First-principles data

SrAg2GeS2Se2 in P1, -3% biaxial strain in the (010) plane / B3LYP / calculated Eg 1.59 eV
L12 CoPt3, +1% strain along the [001] axis, no transverse cell relaxation / DFT (r2SCAN) / calculated Eg 0.00 eV
RbIBr in Cm, #8 / DFT-LDA / calculated Eg 1.33 eV
Fe5CoRh2 in I4/mmm, #139, (001) in-plane biaxial strain of -1.5% / DFT-LDA / calculated Eg 0.00 eV
wurtzite GaAs in P63mc, +1.5% biaxial strain in the (11-20) plane / hybrid DFT (HSE06) / calculated Eg 1.02 eV [observed: unstrained GaAs (cubic, F-43m): band gap = 1.42 eV (direct)]
Ti2ZrSe4Te2 in P-3m1 / PBEsol+DMFT / calculated Eg 0.00 eV
Co8BC3 in C2/m, #12, ferromagnetic / hybrid DFT (HSE06) / calculated Eg 0.00 eV
Hf4NiPd7Al4 in P-43m / hybrid DFT (HSE06) / calculated Eg 0.00 eV
PtCoO2 in R-3m, #166 / HISS / calculated Eg 0.00 eV [observed: band gap = 0 eV (delafossite 3R, metallic, no gap)]
HfSn2S6, two-dimensional crystal, ε_biax = +2.4% in plane / HSE06@PBE / calculated Eg 1.93 eV
Y2ZrCu6 in P6/mmm, #191 / DFT (PBEsol) / calculated Eg 0.00 eV
PtPd3Ni4 in I4/mmm, #139, (001) in-plane biaxial strain of -1.5% / DFT (r2SCAN) / calculated Eg 0.00 eV
In2Ga3P4As in Cm, #8, at 6 gigapascals / vdW-DF-cx / calculated Eg 1.27 eV
CsGeO6Cl in P312 / optB88-vdW / calculated Eg 2.44 eV
LiAgC2 in P-6m2, #187, (0001) in-plane biaxial strain of -3% / TPSS / calculated Eg 1.26 eV
FeAu2In in Pmmm, #47, under uniaxial strain of -1.5% in the [100] direction / HSE03 (remark: doubtful) / calculated Eg 0.00 eV
NaCu2VS4 in P-42m / PBE0 / calculated Eg 2.76 eV
Sn2Pb2GeSTe4 in Imm2, #44, (001) in-plane biaxial strain of -0.5% / DFT-LDA / calculated Eg 0.50 eV
Sc3O in P6322, #182, +1.5% (0001) biaxial strain, out-of-plane dimension fixed / DFT-LDA / calculated Eg 0.00 eV
PbGe2F6 in C2/m, #12 / hybrid DFT (HSE06) / calculated Eg 4.34 eV
T′-La4Ni3O8, at 6 gigapascals / DFT (r2SCAN) / calculated Eg 0.00 eV
TiBr2I2 in Cmmm, #65, [001]–[100] shear strain: +1.8% / DFT (PBEsol) / calculated Eg 0.26 eV
Gd2Sn2O7 in C2/m, #12 / hybrid DFT (HSE06) / calculated Eg 4.22 eV [observed: Gd2Sn2O7 (Fd-3m): band gap = 4.9 eV (experimental value quoted from Pei et al.)]
ZrNbCAs in P-3m1, +2.4% biaxial strain in the (10-10) plane / mTASK / calculated Eg 0.00 eV
wurtzite InSb in P63mc, #186, under uniaxial strain of +1.2% in the [0001] direction / DFT (r2SCAN) / calculated Eg 0.00 eV [observed: unstrained InSb (F-43m): band gap = 0.16 eV]
C7H4Cl2O in P21, #4 / HSE06+D3(BJ) / calculated Eg 3.67 eV
Ga5AlAs4Sb2 in P3m1, #156, (0001) in-plane biaxial strain of +2.4% / r²SCAN0 / calculated Eg 0.95 eV
PuRuB4 in Cmmm, #65, +3% strain along the [010] axis, no transverse cell relaxation / DFT (PBEsol) (remark: not the ground state) / calculated Eg 0.00 eV
C6H4F4Cl2N2 in P-1, #2 / HSE06+D3 / calculated Eg 4.63 eV
MoWC2 in P-6m2, #187, lattice parameters set to NbMoC2 values / hybrid DFT (HSE06) / calculated Eg 0.00 eV [observed: unstrained MoWC2 (hexagonal, P-6m2): band gap = 0 eV (a metal, no gap)]
tetragonal SrSnO3, at 1.5 gigapascals / r²SCAN0 / calculated Eg 4.87 eV [observed: SrSnO3 (Pnma) at ambient pressure: band gap = 4.1 eV]
Y5AgSe8 in I-4, +1.12% shear strain between [001] and [100] / hybrid DFT (HSE06) / calculated Eg 2.34 eV